DFT results

Task: estimate the DFT-HSE06 result for CrRh (Pmma) (remark: doubtful: it includes the strain energy of another functional's geometry).
Answer: formation energy 0.53 eV/atom

Task: estimate the PET-MAD-S 1.6 (machine-learned potential) result for CdNa2Se4Si (I-42m).
Answer: elastic constant C44 1.30 GPa and Poisson's ratio (Hill average) 0.419

Task: estimate the DFT-HSE06 result for Ge5SiV2W (P1) (-1.2% uniaxial strain along [010]).
Answer: volume 14.1 Å³/atom

Q: What does PET-OMAD-S (machine-learned potential) give for MoO12Sb6 (R-3)?
A: The lowest optical phonon at the zone centre (negative if imaginary) is 51.01 cm⁻¹.

Q: What does SCAN give for Al11Ti5 (P4mm) (+3.6% uniaxial strain along [110])?
A: The density of states within about 0.4 eV of the Fermi level is 0.453 states/eV per atom.

Q: What does MS2 give for InSb4Se7 (P-3m1)?
A: The calculated band gap is 0.00 eV.

Task: estimate the MACE-MPA-0 (machine-learned potential) result for CdAl2C (P63/mmc) (on the lattice of GaAl2C).
Answer: shear modulus (Hill average) 43.69 GPa, Young's modulus (Hill average) 118.2 GPa, elastic constant C11 203.3 GPa, elastic constant C12 97.71 GPa, elastic constant C13 85.90 GPa and elastic constant C33 261.8 GPa

Task: estimate the DFT-r2SCAN result for Co3Ga2Mn (P-3m1) (at 6 GPa).
Answer: net magnetic moment 0.81 μB/atom

Q: What does TM give for D019 Fe3Ga (P63/mmc) (-3% biaxial strain in the (0001) plane)?
A: The net magnetic moment is 1.59 μB/atom.

Q: What does TM give for C16H11IO (P1)?
A: The hole mass (harmonic mean over directions) is 2.479 m_e.

Q: What does DFT (LDA) give for CuOZn3 (Pm-3m) (on the lattice of Ni3CuO)?
A: The density of states within about 0.2 eV of the Fermi level is 0.228 states/eV per atom.

Experimentally, C6N6O3 (P21/c) has a = 13.639, b = 8.899, c = 6.925 Å (single crystal, 293 K, single-crystal diffraction, on the paper's own axes).
Q: What does r²SCAN+D3(BJ) give for C6N6O3 (P21/c) (at 2 GPa)?
A: The lattice constant a is 13.05 Å, the lattice constant b is 8.495 Å, the lattice constant c is 6.248 Å, the density is 1.964 g/cm³, the mean distance to the nearest neighbour is 1.271 Å and the shortest distance from N to its first shell of neighbours is 1.152 Å.